Calculated properties

Crystal & Space group & Case & Method & Average volume per atom [A^3/atom] & experimental value \\
\hline
beta-beryllium monoxide & - & under biaxial strain of -1.2% in the (100) plane & Tersoff (force field) & 7.8 & unstrained BeO (P42/mnm): volume = 6.97 Å³/atom (diffraction) \\
BiAlCdTe & Cm, No. 8 & - & hybrid DFT (HSE06) & 33.5 & - \\
LiInSe2 (lithium selenoindate) & R-3m, No. 166 & - & LAK & 22.6 & - \\
AlGa2Sb3 & P6_3mc, No. 186 & - & PET-OMat-S (machine-learned potential) & 30.1 & - \\
Y2ScCu3O6 & C2/m & - & DFT-LDA & 13.8 & - \\
AlRhZnTa & F-43m, No. 216 & - & r²SCAN+SOC & 14.9 & - \\
Ba3MgO & Pm-3m & - & DFT (PBEsol) & 33.2 & - \\
AgCuAl4 & P4/mmm & - & DFT (PBEsol) & 17.0 & - \\
MoTaN2 & Pmm2, No. 25 & - & HISS+SOC & 10.2 & - \\
Al2In4PSb5 & P3m1, No. 156 & - & mBEEF & 31.5 & - \\
YCaSeS & R3m, No. 160 & - & DFT-LDA & 21.8 & - \\
ZnMg3Na2Rb2As4 & Fmm2, No. 42 & - & BLYP & 28.7 & - \\
ZrBi2BaO6 & R-3, No. 148 & at p = 3 GPa & DFT (PBEsol) & 16.5 & - \\
ZnTe (zinc telluride) & P4_2/mnm, No. 136 & - & PBEsol0 & 29.4 & ZnTe (F-43m): volume = 28.08 Å³/atom (diffraction) \\
beta-W-type InNb3 & - & under biaxial strain of +0.5% in the (110) plane & DFT (PBEsol) & 18.2 & unstrained InNb3 (Pm-3n): volume = 18.64 Å³/atom (diffraction) \\
ZrTi3C2S2 & P3m1 & - & HSE12s & 12.9 & - \\